DFT results

Compound  Space group  Case  Method  Remark  Result  measured
CaMg2Sb2  -  film with its surfaces parallel to the (0001) planes, with a thickness of about 8 Å  HSE06@PBE  -  calculated minimum direct band gap 2.316 eV  -
monoclinic In4SSeTe2  Pm  -  PET-MAD-S 1.6+D3(BJ) (machine-learned potential)  -  average volume per atom 31.2 Å3/atom  -
cubic manganese  Fm-3m  -  MEAM (force field)  -  vL (polycrystal) 5.095 km s⁻¹; S-wave velocity of the polycrystalline material 2.333 km s⁻¹; θD from elastic constants 337.1 K  Mn (A12, I-43m): longitudinal speed of sound 5560 m/s; Mn (I-43m): Debye temperature 410 K (calorimetric, low-temperature limit); Mn (complex cubic, I-43m): transverse speed of sound 3332 m/s (polycrystal)
trigonal Hf2N6Ta3Zr  P3m1  O_N defect (site 6 of 6), sublattice concentration 1/24  PBEsol  -  density of states within about 0.4 eV of the Fermi energy 0.302 states/eV per atom  -
hexagonal HfN2Zr  P-6m2  O_N defect, 12.5% O doping, -1.2% biaxial strain in the (0001) plane  PBEsol  -  lattice constant a 3.104 angstrom; unit-cell edge length c 5.464 angstrom; mean dopant-site bond length (CN = 6) 2.286 angstrom; per-atom volume change ΔV/V0 0.326 %  -
cubic indium  Im-3m  -  PBE  -  average volume per atom 27.8 Å3/atom  In (I4/mmm): volume 25.49 Å³/atom (diffraction)
TiNbSi4  P21/m  (010) surface, 7.1 Å film  PBEsol  -  WF 4.43 eV  -
(11-20) trigonal MgSe2Zn surface  P3m1  10.2 Å thick film  PBEsol  -  average nearest-neighbour interatomic distance 2.445 angstrom; height difference between the highest and lowest nuclei in the film 8.676 angstrom; shortest nearest-neighbor distance 2.364 angstrom  -
Si2WZr  -  film with its surfaces parallel to the (010) planes, with a thickness of about 10 Å, orientation given in the ordered crystal's own axes  PBE+SOC  -  WF 3.48 eV  -
(0001) alpha2-trititanium aluminide surface  -  9.2 Å thick film  PBE  -  WF 4.37 eV  -
(100) tetragonal BaCdFSb surface  P4/nmm  9.1 Å thick film  PET-OMat-S (machine-learned potential)  -  γ_surf 0.45 J/m²  -
(110) cubic potassium surface  Im-3m  7.5 Å thick film  r2SCAN  -  calculated band gap 0.00 eV  bulk K (Im-3m): band gap 0 eV (a metal, no gap)
AlB2-type VB2  P6/mmm  (11-20) surface, 4.5 Å film  r2SCAN  -  WF 5.41 eV  VB2 (P6/mmm): work function 3.95 eV (thermionic constant term, thermionic emission)
cubic barium aluminum tantalate  Fm-3m  -  r2SCAN  -  average volume per atom 12.7 Å3/atom  -
GeSiO4  P21  (001) surface, 21.1 Å film  RPBE  -  EA 5.15 eV  -
(100) tetragonal BaNiS2 surface  P4/nmm  10.8 Å thick film  PET-OMat-S (machine-learned potential)  -  γ_surf 0.58 J/m²  -
monoclinic Al6As4PSb  Cm  -  PBE  -  static k value 11.9  -
(010) orthorhombic GeN2Sn surface  Ima2  11.7 Å thick film  PBEsol  -  ionisation energy 4.51 eV  -
rhombohedral AlGaO3  R32  neutral H_i defect, cell size N_atoms = 40  r2SCAN  -  maximum host-atom displacement 0.236 angstrom  -
monoclinic As4In5P  Cm  neutral V_In defect (site 4 of 5), 30 atoms per supercell, pure elements as reference  PBEsol  doubtful  defect formation energy 3.35 eV  -
(001) orthorhombic GeSi surface  Pmma  H-terminated 22.4 Å slab  PBE  -  nucleus-to-nucleus film thickness excluding hydrogen atoms 20.88 angstrom; closest contact distance among atoms other than hydrogen 2.388 angstrom  -
monoclinic Bi4S3Se3  Pm  2D form, 2 ML  r2SCAN+rVV10  doubtful  EA 4.30 eV  -
Ru2P  Pnma  (010) surface, 3.8 Å film  PBE  -  density of states within about 0.2 eV of the Fermi energy 1.255 states/eV per atom  -
cuprite (copper(I) oxide)  -  neutral V_O defect, 24-atom supercell, O-rich conditions  PBEsol  -  defect formation energy 2.25 eV  -
monoclinic MoSi4W  C2/m  neutral V_Si defect (next to 3 Mo, 5 Si and 2 W), cell size N_atoms = 36  PBEsol  -  mean radial shift ⟨Δr⟩ of the defect's first neighbours (negative if inward) -0.029 angstrom; maximum host-atom displacement 0.142 angstrom  -
rhombohedral PtTe  R-3m  -  LDA  -  density of states within about 0.4 eV of the Fermi energy 0.455 states/eV per atom  -
CdZnSe2  P3m1  (11-20) surface, 6.2 Å film  HSE06@PBE  -  ionisation energy 6.46 eV  -
hexagonal N2WZr  P-6  -  PBEsol  -  formation enthalpy -1.24 eV per atom  -
(001) baddeleyite-type hafnia surface  -  10.3 Å thick film  HSE06@PBE  -  EA 2.76 eV  HfO2 (phase not stated): electron affinity 2.7 eV
Mo3ReS8  Pmm2  neutral Re-on-Mo antisite (site 1 of 3), 24-atom cell, from the pure elements  SevenNet-0 (machine-learned potential)  doubtful: it includes the strain energy of another functional's geometry  defect formation energy 1.18 eV  -
HfTiS4  P2/m  sheet, 1 layer  HSE06  -  calculated minimum direct band gap 1.153 eV  -
Si4Ge3C  P-43m  neutral Ge vacancy, 32-atom cell  AM05  -  density of states within about 0.4 eV of the Fermi energy 0.252 states/eV per atom  -